DFT results

GLLB-SC predicts that W4S5Se3 (space group P3m1) (-3% biaxial strain in the (0001) plane) has an electron effective mass of 0.45 m_e.

revPBE+D3(BJ) gives Cd4Hg2SeS5 (space group P3m1, no. 156) ((11-20) plane strained biaxially by +4.5%, remaining dimensions unchanged) (remark: doubtful: it includes the strain energy of another functional's geometry) an energy relative to the unstrained cell of 29.38 meV/atom.

DFT-LDA gives hexagonal diamond silicon a shear modulus (Hill average) of 64.72 GPa, a Young's modulus (Hill average) of 158.8 GPa, an elastic constant C11 of 194.8 GPa, an elastic constant C12 of 54.43 GPa and an elastic constant C13 of 37.60 GPa. When Si (Fd-3m) is measured, the shear modulus is 64.1 GPa and the Young's modulus is 170 GPa (single crystal, bulk value).

PBEsol+U gives Zn2Ni3O5 (space group R-3m) (spins ferromagnetic) a largest spin moment on one atom of 1.769 μB.

GGA-PBEsol gives α-gallium nitride a static dielectric constant of 10.4. Experimentally, it has a static permittivity of 9 (hexagonal, 298 K).

GGA-PBEsol predicts that Cu2MnSn (space group Cmcm, no. 63) ((100) plane strained biaxially by -2.25%, remaining dimensions unchanged) has a magnetic moment of 0.78 μB/atom. In experiments on unstrained Cu2MnSn (L2_1, Fm-3m), the saturation moment per atom is 1.03 μB.

GGA-PBEsol gives SnSi5 (space group Imm2, no. 44) a lowest optical phonon at the zone centre (negative if imaginary) of 86.32 cm⁻¹.

PET-OMAD-S+D3(BJ) (machine-learned potential) gives W2SSe3 (space group P3m1) a volume of 18.2 Å³/atom.

PET-OMat-S (machine-learned potential) gives copper chromite (space group Fd-3m, no. 227) a volume of 10.8 Å³/atom. Experimentally, CuCr2O4 (I41/amd) has a volume of 10.13 Å³/atom (295 K, diffraction).

GGA-PBE predicts that LuFe2O4 (space group C2/m, no. 12) has a volume of 12.2 Å³/atom. Experiment gives LuFe2O4 (R-3m) a volume of 12.34 Å³/atom (diffraction).

GGA-PBEsol predicts that ordered Ba0.5Sr0.5CaSn (space group Pmn2_1, no. 31) (+5.4% shear, axes [001] and [100]) has a mean distance to the nearest neighbour of 3.265 Å, a shortest distance from Sn to its first shell of neighbours of 3.145 Å and a longest distance from Sn to its first shell of neighbours of 3.880 Å.

r²SCAN gives indium antimonide-I a Vickers hardness (empirical estimate) of 3.309 GPa, a longitudinal speed of sound in a polycrystal of 3.582 km/s, a transverse speed of sound in a polycrystal of 1.982 km/s and an elastic Debye temperature of 200.6 K. As measured, it has a Knoop hardness of 223 kgf/mm² (zincblende, 300 K), a longitudinal speed of sound of 3.59 km/s (293 K), a transverse speed of sound of 1.91 km/s (293 K) and a Debye temperature of 208 K (from elastic constants).

PET-OMat-S (machine-learned potential) predicts that CdZnO2 (space group P3m1) has a volume of 14.6 Å³/atom.

GGA-PBEsol predicts that cubic hafnium oxide (space group Fm-3m, no. 225) has a volume of 10.5 Å³/atom. Measurements on HfO2 (Fm-3m) find a volume of 11.15 Å³/atom (diffraction).

r²SCAN gives Ti4PtNi3Si4 (space group Pm, no. 6) ((001) plane strained biaxially by +2.4%, remaining dimensions unchanged) a mean distance to the nearest neighbour of 2.439 Å, a shortest distance from Si to its first shell of neighbours of 2.297 Å and a longest distance from Si to its first shell of neighbours of 2.736 Å.

rev-vdW-DF2 gives ordered Sn0.25Ge0.75Se (space group Pm, no. 6) (+1% axial strain in the [100] direction) a longest distance from Sn to its first shell of neighbours of 2.809 Å and a mean transverse strain of -0.305 %.